According to r2SCAN meta-GGA, Te substituting for Sb in InAlPSb (space group Cc) (1 in 8) has a lattice constant a of 8.588 Å, a lattice constant b of 8.544 Å, a lattice constant c of 7.257 Å, a mean distance from the doped site to its 4 nearest neighbours of 2.838 Å and a change in volume per atom of 0.724 %.

At the PET-MAD-S 1.6 (machine-learned potential) level, ScSnTe (space group P4/nmm) shows a lowest optical phonon at the zone centre (negative if imaginary) of 52.63 cm⁻¹.

According to r²SCAN+D3(BJ)-ATM, As substituting for Ge in La2GeI2 (space group R-3m) (1 in 7) (remark: doubtful) has a net spin moment of the cell of 0.464 μB and a largest spin moment on one atom of 0.014 μB.

At the r2SCAN meta-GGA level, Ag3Cu2 (11-20) (space group R-3m) (11.1 Å film) shows a surface energy of 1.09 J/m2.

At the AM05 level, manganese aluminum (101) (space group I41/amd) (9.9 Å film) shows a density of states within about 0.2 eV of the Fermi level of 0.778 states/eV per atom, a spin polarisation near the Fermi level of -20.55 % and a largest spin moment on one atom of 3.637 μB.

According to r2SCAN meta-GGA, In4NPAs2 (space group Pmm2) has a lattice constant a of 4.079 Å, a lattice constant b of 8.232 Å and a lattice constant c of 5.728 Å.

At the DFT (PBEsol) level, fluorite-type dysprosium dihydride (110) (3.7 Å film) shows a work function of 2.43 eV.

At the TASK level, a Ge dopant on a Ta site in potassium tantalate (space group C2/m) (1 in 6) shows a net spin moment of the cell of 1 μB and a largest spin moment on one atom of 0.711 μB.

According to HISS, a F dopant on an O site (site 2 of 4) in lanthanum phosphate (space group P21/c) (1 in 16) has a computed widest gap near the Fermi level of 6.131 eV, a computed gap between filled and empty levels of 1.901 eV, a net spin moment of the cell of 1 μB and a largest spin moment on one atom of 0.218 μB. In the lab, undoped LaPO4 (P21/c) shows a band gap of 8.7 eV.

At the HSE06 hybrid DFT level, a Bi dopant on a Pb site in cesium lead bromide (space group R-3c) (1 in 6) (remark: doubtful) shows a net spin moment of the cell of 0.500 μB and a largest spin moment on one atom of 0.117 μB.

At the HSE06 hybrid DFT level, VTa2NbC4 (11-20) (space group R-3m) (6.2 Å film) shows a computed band gap of 0.00 eV.

According to HISS, BaCuAs (110) (space group I41md) (4.7 Å film) has a computed smallest direct gap of 1.020 eV.

At the HSE06 hybrid DFT level, tetragonal barium molybdate shows a volume of 16.9 Å³/atom. Experimentally, it has a volume of 16.67 Å³/atom (298 K, diffraction).

At the r2SCAN meta-GGA level, a S dopant on a Se site (next to 6 Ge) in Sn2Ge5Se2Te5 (space group Cm) (1 in 6) shows a substitution energy of 0.03 eV.

At the WC level, indium niobate (space group C2/c) (remark: doubtful: it includes the strain energy of another functional's geometry) shows an energy of formation of -2.25 eV/atom.

At the r2SCAN meta-GGA level, cubic antiperovskite Ca3SiO shows a bulk modulus of 66 GPa.